Computed values

| Formula | Space group | Method | Calculated lowest direct band-gap energy E$_{dir}$ [eV] | observed |
|---|---|---|---|---|
| HfO$_{2}$ | Pca2$_{1}$ | HSE06 | 6.308 | HfO2 (monoclinic, P21/c): smallest direct gap = 5.61 eV (powder, 300 K, diffuse reflectance) |